When wurtzite ZnO [P63mc] (-1.5% biaxial strain in the (0001) plane) is calculated with B3LYP, the calculated minimum direct energy gap is 2.886 eV. When unstrained ZnO (P63mc) is measured, the band gap is 3.2 eV (300 K). When thortveitite-type Mg2As2O7 (-3% biaxial strain in the (010) plane) is calculated with PBE, the volume per atom is 11.9 Å3/atom. When unstrained Mg2As2O7 (C2/m) is measured, the volume is 11.77 Å³/atom (diffraction). When rhombohedral LiSbTi2S6 [R3] (+1.5% uniaxial strain along [0001], other dimensions held) is calculated with PBE, the avg. NN distance r_NN is 2.434 Å, the minimum distance from S to its nearest neighbors is 2.373 Å and the d_max from S to its first coordination shell is 2.826 Å. We ran PBE+D3(BJ) on beta-GaSe (+1.6% biaxial strain in the (0001) plane) (remark: without LO-TO splitting) and found that its top zone-centre optical mode is 297 cm-1. When unstrained GaSe (hexagonal layered (beta), P63/mmc) is measured, the highest zone-centre phonon is 306.4 cm⁻¹ (single crystal, Raman scattering). We ran GFN1-xTB (tight binding) on monoclinic Al2PAs [Cm] and found that its elastic Debye temperature θ_D is 394.2 K. We ran PBEsol on In2GaN3 [Pm] (+2.4% uniaxial strain along [010]) and found that its strain energy is 4.038 meV/atom and its stress along the uniaxial loading direction (positive for tension) is 3.894 GPa. We ran LDA on V2N [P-3m1] (on the lattice of Ta2N) (remark: without LO-TO splitting) and found that its top zone-centre optical mode is 520 cm-1. When SiO2 [P6222] (+1% uniaxial strain along [0001], other dimensions held) is calculated with HSE06, the calculated minimum direct energy gap is 7.645 eV. In experiments on unstrained SiO2 (P42/mnm), the optical gap is 8.75 eV (single crystal, 290 K, optical absorption threshold). When Al5C3N [P63/mmc] is calculated with MS2, the effective mass of electrons is 0.35 mₑ. We ran PBE on orthorhombic SiSn [Imm2] (+2.4% biaxial strain in the (001) plane) and found that its volume per atom is 28.6 Å3/atom. When rhombohedral FeVO3 [R3c] is calculated with MACE-MPA-0 (machine-learned potential), the lowest zone-center optical phonon frequency (negative if imaginary) is -218.9 cm-1. We ran PBE+D4 on trigonal In2Ga2Se3Te [P3m1] and found that its volume per atom is 28.4 Å3/atom.